Calculated properties

HSE06 run on Hf₃Ta₂O₁₁ (space group No. 14) finished: volume = 10.4 Å³/atom
r2SCAN run on TaReSi (space group No. 189) finished: calculated band gap = 0.00 eV; vs expt.: TaReSi (Ima2): band gap 0 eV (a metal, no gap)
HSE06 run on ZrTaN3 (space group R3c) finished: calculated band gap = 2.64 eV
PBEsol run on BaCu2O2 (space group C222) finished: volume = 19.1 Å³/atom; vs expt.: BaCu2O2 (I41/amd): volume 16.48 Å³/atom (diffraction)
r2SCAN run on Na₆MgSi₈ (space group No. 205) finished: calculated band gap = 2.09 eV
r2SCAN run on BaGa₂Te₄ (space group No. 97) finished: volume = 35.9 Å³/atom
r²SCAN+rVV10 run on double perovskite Ba₂LuBiO₆ finished: volume = 15.4 Å³/atom
r²SCAN+U run on LiMg3MoO5 (space group P2) finished: density = 4.37 g/cm³, energy above competing phases = 51 meV/atom
HSE06 run on TlCuSb₂Te₄ (space group No. 36) finished: calculated least direct gap = 0.59 eV
r²SCAN+rVV10 run on Ag₃VSe₄ (space group No. 215) finished: calculated band gap = 0.78 eV
r²SCAN+U+rVV10 run on Cs₂NaCrCl₆ (space group No. 225) finished: net moment = 0.00 μB/atom
r2SCAN run on MgTi₆N₃ (space group No. 166) finished: net moment = 0.11 μB/atom